DFT results

intermetallic BaY (P6_3/mmc) by WC → energy of formation 0.27 eV per atom
intermetallic CaAuZn3 (I4mm) by PET-OMat-S (machine-learned potential) → energy of formation -0.40 eV per atom
intermetallic NbPt2 (Cmcm) by DFT-HSE06 → energy of formation -0.85 eV per atom
Ca4As2BrI (R-3m), sheared by +1.5% between the [11-20] and [1-100] axes by DFT-PBEsol (remark: without LO-TO splitting) → top optical phonon 235 cm⁻¹
strontium aluminum sulfide (SrAl4S7) (C2/c), uniaxial strain ε = -1% along [010] by DFT-r2SCAN (remark: without LO-TO splitting) → top optical phonon 529 cm⁻¹
iron lead silicide (Fe6PbSi) (P4/mmm) by DFT-PBEsol → density of states within about 0.2 eV of the Fermi level 0.795 states/eV per atom, spin polarisation near the Fermi level -31.94 %, shear modulus (Hill average) 63.36 GPa, Young's modulus (Hill average) 170.9 GPa, elastic constant C11 312.6 GPa, elastic constant C12 103.6 GPa
NbWSiC3 (P3m1), +1.6% biaxial strain in the (10-10) plane by PET-OMat-S (machine-learned potential) (remark: without LO-TO splitting) → top optical phonon 690 cm⁻¹
SnWMoS6 (Cm), +1% uniaxial strain along [010] by DD-PBE0 → theoretical smallest direct gap 0.792 eV
sodium barium mercury arsenide (NaBaHgAs) (F-43m) by TASK → mean electron mass 0.23 electron masses
YCuBC (P4/nmm) by optB88-vdW → volume 12.7 Å³ per atom
Cu2ZnSnSe2S2 (P-42_1m), superlattice period 2 + 2 by PET-OMAD-S (machine-learned potential) → shear modulus (Hill average) 25.79 GPa, Young's modulus (Hill average) 68.82 GPa, Poisson's ratio (Hill average) 0.334, longitudinal speed of sound in a polycrystal 4.426 km/s, transverse speed of sound in a polycrystal 2.210 km/s, elastic Debye temperature 267.7 K
tantalum antimonide (TaSb2) (P4/nmm), lattice parameters set to HfSb2 values by DFT (LDA) → theoretical band gap 0.00 eV [experiment: unstrained TaSb2 (C2/m): band gap 0 eV (a metal, no gap)]